Simulation summary

| Crystal | Space group | System | lab value | Theory | Atomic volume [Å³ per atom] |
|---|---|---|---|---|---|
| Ti$_{4}$O$_{2}$PSe | P$\bar{6}$m2 | - | - | DFT-LDA | 12 |
| Pt-Cu-Al compound Pt$_{2}$CuAl | P4/mmm | - | - | DFT-LDA | 13 |
| sodium indium hydride NaInH$_{4}$ | Cmcm | - | - | PET-OMat-S (machine-learned potential) | 16 |
| scandium sulfide Sc$_{2}$S | P4/nmm | - | - | AM05 | 20 |
| PdSiS3 | C2/m | - | - | rVV10 | 21 |
| CaSiN$_{2}$ | I$\bar{4}$2d | - | CaSiN2 (Pbca): volume = 12.11 Å³/atom (150 K, diffraction) | WC | 12 |
| manganese zinc tin oxide MnZnSn$_{2}$O$_{6}$ | R3 | - | - | r2SCAN+rVV10 | 12 |
| Ca$_{2}$Au$_{2}$PBi | P3m1 | at p = 4 GPa | - | r2SCAN meta-GGA | 22 |
| Zr$_{2}$CAs | R3m | - | - | mBEEF | 16 |
| BaAgGe | P-6m2 | - | - | r2SCAN meta-GGA | 29 |
| cobalt hafnium silicide Co$_{2}$HfSi$_{2}$ | I4/mmm | -3% equibiaxial strain in (100) | - | r2SCAN+SOC | 13 |
| Au-Sn compound Au$_{5}$Sn | R32 | at p = 10 GPa | Au5Sn (R32) at ambient pressure: volume = 17.88 Å³/atom (diffraction) | rev-vdW-DF2 | 17 |